Calculated properties

La₃Rh₄Ge₄ (Immm, No. 71)
functional: DFT (r2SCAN)
density: 8.24 g cm⁻³
E_hull (compound itself excluded from the hull): -17 meV/atom
atomization energy per atom: 5.45 eV atom⁻¹
total density of states (TDOS) at E_F: 0.48 per eV per atom
observed: density 8.32 g/cm³ (U3Ni4Si4 type)

Mg₈Hg₃RuS₁₂ (P1, No. 1), (11-1) slab
functional: DFT (r2SCAN)
surface energy σ: 0.53 J/m^2

Al₂IrO₆ (P4₂/mnm, No. 136)
functional: DFT (r2SCAN)
first-step weight loss due to O₂ release: 2.3 %

Ta₂Cr₂C₃ (R-3m, No. 166)
functional: DFT (PBEsol)
bulk elastic modulus: 283 GPa

monoclinic InGaO3 (C2/m)
functional: the study of doping limits (r2SCAN+rVV10, against HSE06's band edges)
lowest Fermi level attainable by p-type doping, referenced to the VBM: 0.80 eV
n-type pinning energy below the CBM: -1.68 eV
lower of the n-type and p-type doping limits: -1.68 eV

ScSbTe₃ (Pnma, No. 62)
functional: hybrid DFT (HSE06)
calculated energy gap: 1.15 eV

La₃Pd₅Si (Imma, No. 74), (121) slab
functional: DFT (r2SCAN)
work function φ: 2.95 eV

inverse spinel nickel gallate (Imma, No. 74)
functional: r2SCAN+U
density: 6.16 g cm⁻³
E_hull (compound itself excluded from the hull): 6 meV/atom

Cu2InGaTe4 (I-4)
functional: DD-r2SCANH with spin-orbit coupling
calculated energy gap: 0.91 eV
observed: Cu2InGaTe4 (alloy, I-42d): band gap 1.27 eV (film, optical absorption)

Ti₃ReTc₂ (P4/mmm, No. 123)
functional: DFT (r2SCAN)
magnetization M: 0.00 μB/atom

pyrochlore calcium pyroantimonate
functional: HSE06 with spin-orbit coupling where it matters, at 300 K
density of states effective mass for electrons m_de with the HSE06 hybrid functional: 0.30 m_0

Ca₂VN₃ (C2/c, No. 15)
functional: DFT (r2SCAN)
magnetization M: 0.00 μB/atom

YV₃O₉ (C222₁, No. 20)
functional: DFT (r2SCAN)
volume: 14.6 Å^3/atom

LiLaTl (P-62m, No. 189)
functional: DFT (r2SCAN)
magnetization M: 0.00 μB/atom

YPdCu (Cmcm, No. 63), (130) slab
functional: DFT (r2SCAN)
work function φ: 3.44 eV

Sr2Ag2Sn3 (Cmcm), neutral Sn vacancy
functional: r2SCAN+rVV10
change in net spin moment caused by a single vacancy: 0.00 μ_B